DFT results

LAK gives a neutral native S interstitial in Pb₇S₆Se (space group C2/m) (28-site supercell) a calculated max. energy gap near EF of 0.990 eV and a calculated HOMO-LUMO energy gap ΔEHL of 0.990 eV.

PBE+D3(BJ) predicts that a neutral Bi vacancy in SnBi₂Sb₂Te₇ (space group P3̄m1) (36-site supercell) has a calculated max. energy gap near EF of 0.278 eV and a calculated HOMO-LUMO energy gap ΔEHL of 0.000 eV.

GFN1-xTB (tight binding) predicts that MoSSe (space group Cm) (remark: doubtful: it relaxed to a cell whose proportions differ from the given one's by over 8%) has a calculated max. energy gap near EF of 1.040 eV and a calculated HOMO-LUMO energy gap ΔEHL of 1.040 eV. In the lab, MoSSe (P3m1) shows a band gap of 1.96 eV (film, 1 layer, 13 K, scanning tunnelling spectroscopy).

PBE0 predicts that Ca substituting for Ba in BaH2 (space group Pnma) (1 in 8) has a calculated max. energy gap near EF of 4.317 eV and a calculated HOMO-LUMO energy gap ΔEHL of 4.317 eV.

HSE06 gives a Ni-for-Ga substitution in AlGa₃P₄ (space group P4̄3m) (substitution level 1/12) a calculated max. energy gap near EF of 0.905 eV, a calculated HOMO-LUMO energy gap ΔEHL of 0.713 eV, a total magnetization of the cell of 3 μB and a largest local spin magnetic moment μ_spin of 1.424 μB.

PBEsol gives a Nb-for-Ta substitution (site 2 of 2) in ScAlTa₂O₈ (space group Imm2) (substitution level 1/6) a calculated max. energy gap near EF of 2.543 eV and a calculated HOMO-LUMO energy gap ΔEHL of 2.543 eV.

PBEsol gives Sr₂Si (space group Pnma) a calculated max. energy gap near EF of 0.280 eV and a calculated HOMO-LUMO energy gap ΔEHL of 0.280 eV.

r²SCAN gives a neutral native Li interstitial in Li₂TaNbO₆ (space group R3) (40-site supercell) a calculated max. energy gap near EF of 3.630 eV and a calculated HOMO-LUMO energy gap ΔEHL of 0.000 eV.

HSE03 gives a neutral native O interstitial in HfO₂ (space group Pca2₁) (24-site supercell) a calculated max. energy gap near EF of 5.191 eV and a calculated HOMO-LUMO energy gap ΔEHL of 5.191 eV. As measured, HfO2 (phase not stated) has a band gap of 6.0 eV (gate oxide).

HSE06@PBE predicts that HfSiO₄ (space group I4₁/amd) has a calculated max. energy gap near EF of 7.344 eV and a calculated HOMO-LUMO energy gap ΔEHL of 7.344 eV. In the lab, HfSiO4 (amorphous) shows a band gap of 6.0 eV.

PBE gives LuAl₃O₆ (space group R3) a calculated max. energy gap near EF of 4.854 eV and a calculated HOMO-LUMO energy gap ΔEHL of 4.854 eV.

LDA gives Zr substituting for Hf in HfSnS4 (space group P-3m1) (1 in 4) a calculated max. energy gap near EF of 0.829 eV and a calculated HOMO-LUMO energy gap ΔEHL of 0.829 eV.

HSE06@PBE gives a Ga-for-In substitution in cubic Cs₂AgInCl₆ (substitution level 1/4) a calculated max. energy gap near EF of 2.140 eV and a calculated HOMO-LUMO energy gap ΔEHL of 2.140 eV.

rev-vdW-DF2 gives an I-for-Te substitution (site 4 of 5) in SnGe₄Te₅ (space group R3m) (dopant: I, 6.67%) a calculated max. energy gap near EF of 0.368 eV and a calculated HOMO-LUMO energy gap ΔEHL of 0.000 eV.

RPBE predicts that a N-for-O substitution (site 3 of 6) in HfWO₅ (space group Pmm2) (dopant: N, 5%) (remark: doubtful: the cell isn't fully relaxed) has a calculated max. energy gap near EF of 0.447 eV and a calculated HOMO-LUMO energy gap ΔEHL of 0.000 eV.

PBE+D3 predicts that a Mg-for-Al substitution (site 2 of 2) in Al₂Te₃ (space group R3) (dopant: Mg, 25%) has a calculated max. energy gap near EF of 0.373 eV and a calculated HOMO-LUMO energy gap ΔEHL of 0.000 eV. As measured, undoped Al2Te3 (phase not stated) has a band gap of 2.5 eV.